Within DFT-LDA, the (110) surface of zinc-blende AlP (space group F-43m) (7.8 Å film) is found to have an electron affinity χ of 4.7 eV. Within GGA-PBEsol, InGa4PSb4 (space group Cm) is found to have a bulk modulus K of 54 GPa. Within PET-OMat-S (machine-learned potential), the (1 0 0) surface of CeCuSb2 (space group P4/nmm) (8.7 Å film) is found to have a surface energy γ of 0.8 J/m^2. As measured, LiF (Fm-3m) has a volume of 8.17 Å³/atom (diffraction). Within r²SCAN, LiF (space group Fm-3m) is found to have a mean atomic volume of 8 Å³ per atom. Within RPBE, the (0 1 0) surface of TaNbWC3 (space group Imm2) (6.7 Å film) (remark: doubtful: it includes the strain energy of another functional's geometry) is found to have a surface energy γ of 1.1 J/m^2. The (0 0 1) surface of beta-NaBH4 (space group P4_2/nmc) (14.5 Å film) was studied in GGA-PBEsol, where its valence band maximum below the vacuum level equals 6.8 eV. In experiments on Si (Fd-3m), the volume is 20.02 Å³/atom (diffraction). diamond cubic Si (space group Fd-3m) was studied in GFN1-xTB (tight binding), where its mean atomic volume equals 22 Å³ per atom. Within r²SCAN, a two-dimensional crystal of NbSSe (remark: doubtful) is found to have a vacuum work function of 6.0 eV.